HSE06@PBE run on monoclinic SiO₂ (space group Cc), at 3 GPa finished: calculated direct band gap = 7.804 eV [expt.: SiO2 (P42/mnm) at ambient pressure: optical gap = 8.75 eV (single crystal, 290 K, optical absorption threshold)]
HSE06 hybrid DFT run on 2H-AlN, (0001) in-plane biaxial strain of -1% finished: calculated direct band gap = 5.702 eV [expt.: unstrained AlN (hexagonal, P63mc): band gap = 6.0 eV]
PBE0@PBE run on zinc-blende InP (space group F-43m), -2.25% uniaxial strain along [001], other dimensions held finished: calculated direct band gap = 2.054 eV [expt.: unstrained InP (zincblende, F-43m): band gap = 1.42 eV]
HSE06@PBE run on tetragonal NaMgAs (space group P4/nmm) finished: calculated direct band gap = 1.745 eV